| Crystal | Space group | Case | experiment | Functional | Remark | Result |
|---|---|---|---|---|---|---|
| HfVS4 | - | sheet, -0.8% uniaxial strain in its plane, at right angles to a shortest lattice vector | - | PBEsol | - | net spin moment 0.17 μB per atom |
| GaSc$_2$N$_3$ | P$\bar{3}$m1, No. 164 | lattice fixed to that of Sc$_2$InN$_3$ | - | HSEsol | - | calculated E$_g$^dir 3.137 eV |
| ordered W$_{0.5}$Mo$_{0.5}$Se$_2$ | P$\bar{6}$m2, No. 187 | (0001)-plane biaxial strain: -1.6% | - | TASK | - | hole conductivity effective mass (directional harmonic mean) 0.891 m_e |
| NaLaHf2O6 | I-42m | - | - | SevenNet-l3i5+D3(BJ) (machine-learned potential) | - | ΔE$_f$ -3.34 eV per atom |
| γ-GaSe | R3m, No. 160 | (0001)-plane biaxial strain: +3% | unstrained GaSe (P63/mmc): volume 24.24 Å³/atom (diffraction) | PBE+D3(BJ) | - | cell volume per atom 25.5 A^3/atom |
| RuV3O8 | Cmmm | - | - | CHGNet 0.3.0 (machine-learned potential) | doubtful: it relaxed to a cell whose proportions differ from the given one's by over 8% | K$_0$ 185 GPa |
| ordered Cd$_{0.25}$Mg$_{0.75}$S$_{0.875}$Se$_{0.125}$ | Cm, No. 8 | - | - | PBEsol | - | cell volume per atom 23.5 A^3/atom |
| Mo$_3$Nb$_2$TiN$_6$ | P3m1, No. 156 | - | - | PET-OMAD-S (machine-learned potential) | - | cell volume per atom 10.0 A^3/atom |
| SiC | Pmma, No. 51 | - | SiC (R3m): volume 10.34 Å³/atom (diffraction) | GFN1-xTB (tight binding) | doubtful: it relaxed to a cell whose proportions differ from the given one's by over 8% | cell volume per atom 11.5 A^3/atom |
| EuNi2Ge2 | I4/mmm | -0.5% uniaxial strain along [110] | - | PBE | - | maximum site-projected spin moment 6.451 μ_B; E(ε) − E(0) 0.131 meV/atom; uniaxial stress (tension positive) -0.453 GPa |
| CrNaSe$_2$ | R$\bar{3}$m, No. 166 | (0001)-plane biaxial strain: +3% | unstrained CrNaSe2 (R-3m): ordered moment 2.36 μB (for Cr, powder neutron diffraction) | PBE+U | - | maximum site-projected spin moment 3.396 μ_B |
| Se$_3$Cl$_2$ | P2$_1$/c, No. 14 | under uniaxial strain of +2.4% in the [100] direction | - | PBEsol+D3(BJ) | - | average electron effective mass 0.88 m_e |
| InCr$_2$Sr$_4$O$_9$ | Fmm2, No. 42 | - | - | PBE+U | - | a-axis length 5.417 angstrom; b lattice parameter 29.98 angstrom; unit cell dimension c 5.476 angstrom |
| ordered Sn$_{0.75}$Ge$_{0.25}$S$_{0.25}$Se$_{1.75}$ | - | 2D sheet, in-plane strain: +1%, biaxial | - | PBE+D3(BJ) | doubtful | ionization potential 6.17 eV |
| SnPtS2Se2 | C2/m | - | - | rVV10 | without LO-TO splitting | highest optical phonon frequency at Γ 297 1/cm |
| AlSc$_2$Y$_2$N$_5$ | I4/mmm, No. 139 | - | - | PET-OMAD-S (machine-learned potential) | - | softest optical mode frequency at q = 0 (negative if unstable) -225.7 1/cm |
| Cs2CuAsBr6 | P4/mmm, tetragonal | at p = 1.5 GPa | - | PBEsol | doubtful | mean density of states in a window of roughly ±0.2 eV centred on E$_F$ 0.174 states/eV per atom |
| YGaIn$_2$N$_4$ | Pm, No. 6 | - | - | r2SCAN | - | density ρ 6.128 g/cm³; average nearest-neighbor distance 2.073 angstrom; a-axis length 5.521 angstrom; b lattice parameter 3.518 angstrom; unit cell dimension c 6.198 angstrom; conventional unit-cell parameter β 90.42 deg |
| ordered AlP$_{0.75}$As$_{0.25}$ | Cm, No. 8 | - | - | PBE+D3 | doubtful | average electron effective mass 0.33 m_e |
| V$_3$Bi$_3$N$_8$ | Pm, No. 6 | - | - | PET-OMat-S (machine-learned potential) | - | softest optical mode frequency at q = 0 (negative if unstable) 47.70 1/cm |
| BaSr2Ti3O9 | P4/mmm | - | - | MACE-MPA-0+D3(BJ) (machine-learned potential) | - | cell volume per atom 12.3 A^3/atom |
| ordered Cd$_{0.5}$Zn$_{0.5}$Te | P3m1, No. 156 | (0001)-plane biaxial strain: +1.6% | - | bond-order (force field) | - | E(ε) − E(0) 4.446 meV/atom; ⟨σ$_∥$⟩ (tension positive) 1.368 GPa |
| ordered Sn$_{0.5}$Ge$_{0.25}$Si$_{0.25}$O$_2$ | Cmmm, No. 65 | - | - | PBEsol | - | hole conductivity effective mass (directional harmonic mean) 1.364 m_e; Voigt–Reuss–Hill shear modulus 116.6 GPa; Young's modulus (Voigt–Reuss–Hill average) 298.4 GPa; Poisson's ratio (Hill) 0.280; longitudinal wave velocity of the polycrystalline aggregate 7.826 km s⁻¹ |
| MnNb$_2$B$_2$ | P4/mbm, No. 127 | treated as non-magnetic | - | LDA | doubtful: it includes the strain energy of another functional's geometry | ΔE vs. FM start 3.19 meV per Mn atom |
| Cd$_2$MgS$_3$ | P6$_3$mc, No. 186 | (10$\bar{1}$0)-plane biaxial strain: -1% | - | PBE | - | cell volume per atom 24.8 A^3/atom |
| alpha2-AlTi$_3$ | - | (0001)-plane biaxial strain: -2.25%, cell clamped out of plane | - | EAM (force field) | - | softest optical mode frequency at q = 0 (negative if unstable) 134.5 1/cm |
| LaSi$_2$ | I4/mmm, No. 139 | - | LaSi2 (tetragonal, I41/amd): density 5.14 g/cm³ (theoretical density) | r2SCAN | - | density ρ 4.136 g/cm³; average nearest-neighbor distance 2.466 angstrom; a-axis length 4.371 angstrom; unit cell dimension c 8.198 angstrom; mean first-shell distance ⟨R⟩ for the Si site 2.199 angstrom |
| Bi$_2$CaO$_4$ | Cmcm, No. 63 | - | - | PBE | - | E − E(R3m) 40.76 meV/atom |
| SnHfC$_2$ | Cm, No. 8 | applied [010]–[001] shear of +1.5% | - | PET-OMAD-S+D3(BJ) (machine-learned potential) | - | E(ε) − E(0) 0.774 meV/atom; shear stress σ$_s$ 1.067 GPa |
| HgZn4Se4Te | Imm2 | +2.4% biaxial strain in the (001) plane | - | PBE+D3 | - | hole conductivity effective mass (directional harmonic mean) 0.122 m_e |
| ZnCu$_3$NiCo$_3$ | P$\bar{6}$m2, No. 187 | - | - | RPBE | - | net spin moment 0.62 μB per atom |
| ilmenite TiCdO$_3$ | R$\bar{3}$, No. 148 | - | TiCdO3 (R-3): band gap 3.98 eV (film, 125.07 nm, UV-Vis transmission) | HSEsol | - | calculated electronic band gap 4.62 eV |